Calculated properties

DFT-r2SCAN run on hexagonal Ti₄CuO₂ (titanium copper oxide) (P6₃/mmc, no. 194), (10-12) surface plane finished: work function = 3.81 eV
DFT-r2SCAN run on tetragonal SrTi₂RuSb (strontium titanium ruthenium antimonide) (P4/nmm, no. 129) finished: density = 6.02 g/cm³, energy above competing phases = 150 meV/atom, cohesive energy = 4.72 eV/atom, states at Fermi level = 0.26 per eV per atom
r2SCAN+rVV10 run on orthorhombic La₁₂GaSi₅ (lanthanum gallium silicide) (Immm, no. 71) finished: density = 5.86 g/cm³, energy above competing phases = 43 meV/atom, cohesive energy = 4.88 eV/atom, states at Fermi level = 0.79 per eV per atom
r2SCAN+rVV10 run on rhombohedral ordered Ge₀.₁₂₅Si₀.₈₇₅ (R-3m, no. 166) finished: net magnetic moment = 0.00 μB/atom
r2SCAN+rVV10 run on tetragonal Nb₂S (niobium sulfide) (P4/nmm, no. 129) finished: net magnetic moment = 0.00 μB/atom
r2SCAN+rVV10 run on monoclinic Mg₂SnSe₄ (magnesium tin selenide) (P2/m, no. 10) finished: density = 4.95 g/cm³, energy above competing phases = 23 meV/atom, cohesive energy = 3.55 eV/atom
r2SCAN+rVV10 run on orthorhombic BaYAuTe₃ (barium yttrium gold telluride) (Cmcm, no. 63) finished: density = 7.06 g/cm³, energy above competing phases = -9 meV/atom, cohesive energy = 4.44 eV/atom
r2SCAN+rVV10 run on Cd6ZnSb2Te4 (C2/c), (110) surface (remark: perhaps lowered by a distortion) finished: surface energy = 0.42 J/m2
DFT-r2SCAN run on RuPdAlSi (P4/mmm) finished: formation energy = -0.64 eV/atom
DFT-PBEsol run on triclinic Ba-Ga compound Ba₈Ga₃ (P-1, no. 2) finished: density = 5.02 g/cm³, energy above competing phases = 34 meV/atom, states at Fermi level = 0.78 per eV per atom
r2SCAN+rVV10 run on cubic Ca₃Zn₃Te₂O₁₂ (Ia-3d, no. 230) finished: volume = 12.3 Å³/atom; vs experiment: volume = 12.60 Å³/atom (diffraction)
r2SCAN+rVV10 run on monoclinic TiV₂MoO₁₀ (titanium vanadium molybdenum oxide) (P2₁, no. 4) finished: net magnetic moment = 0.00 μB/atom
DFT-r2SCAN run on monoclinic TbP₅O₁₄ (P2₁/c, no. 14) (remark: 4f moments left out) finished: net magnetic moment = 0.00 μB/atom
DFT-r2SCAN run on Sm2MgSiO6 (P21/c) finished: formation energy = -3.43 eV/atom
DFT-HSE06 run on cubic LiZn₄P₁₁ (lithium zinc phosphide) (F-43m, no. 216) finished: calculated band gap = 0.00 eV
r2SCAN+rVV10 run on V2W8Mo2O35 (P1) finished: bulk modulus = 46 GPa
DFT-r2SCAN run on triclinic VMo₂CrAl₆Si₂ (P1, no. 1) finished: shear modulus = 80 GPa, Young's modulus = 198 GPa
DFT-r2SCAN run on triclinic Li₂ZnSi₂Te₂Se₄ (P1, no. 1) finished: volume = 25.9 Å³/atom
DFT-HSE06 run on trigonal PbZnTeO₆ (P321, no. 150) finished: calculated band gap = 1.47 eV
DFT-r2SCAN run on 15R-zinc monosulfide finished: density = 4.13 g/cm³, energy above competing phases = -597 meV/atom, cohesive energy = 3.19 eV/atom; vs experiment: ZnS (phase not stated): cohesive energy = 3.16 eV per atom; ZnS (wurtzite 2H, P63mc): density = 4.09 g/cm³ (X-ray density)
DFT-HSE06 run on bixbyite-type bismuth sesquioxide finished: calculated band gap = 2.72 eV; vs experiment: Bi2O3 (phase not stated): band gap = 2.8 eV (n-type)
G₀W₀@r2SCAN run on rhombohedral Be₄BPS₄ (R3m, no. 160), start: r²SCAN finished: least direct gap by G0W0 from r2SCAN = 4.76 eV, excess of the least direct gap over the band gap by G0W0 from r2SCAN = 0.89 eV
DFT-HSE06 run on rhombohedral Si₁₄B₄C₁₇ (R3m, no. 160) finished: net magnetic moment = 0.00 μB/atom
DFT-r2SCAN run on cubic CoHf₂N₄ (cobalt hafnium nitride) (Fd-3m, no. 227) finished: shear modulus = 109 GPa, Young's modulus = 277 GPa